First-principles data

Ti7SiN8 (Fm-3m) by GGA-PBEsol → volume per atom 9.1 Å3/atom
As2BaZn2 (P-3m1, #164) by r²SCAN → volume per atom 24.1 Å3/atom; vs observed: As2BaZn2 (Pnma): volume 23.19 Å³/atom (diffraction)
CoGaRu6 (P4/mmm, #123) by r²SCAN → volume per atom 13.3 Å3/atom
ζ′-Au5Sn by r2SCAN+rVV10 → volume per atom 18.1 Å3/atom; vs observed: volume 17.88 Å³/atom (diffraction)
lithium nickel borate (P-6, #174) by r2SCAN+U → volume per atom 9.3 Å3/atom
Ni3Sc2Ti (Immm, #71) by r²SCAN → volume per atom 15.2 Å3/atom
Ag3Ti (P4/nmm, #129) by GGA-PBEsol → volume per atom 16.6 Å3/atom
Au4Ba3Ga4 (Immm, #71) by r²SCAN → volume per atom 25.8 Å3/atom
SrNi7C32O32 (R3) by r2SCAN+rVV10 → volume per atom 16.5 Å3/atom
MnO8PdSr4 (Cmmm, #65) by r²SCAN → volume per atom 13.3 Å3/atom
OZnZr3 (Cmcm, #63) by LDA → volume per atom 16.0 Å3/atom
As12Ge8Mg8NP3 (C2, #5) by r2SCANh → volume per atom 22.9 Å3/atom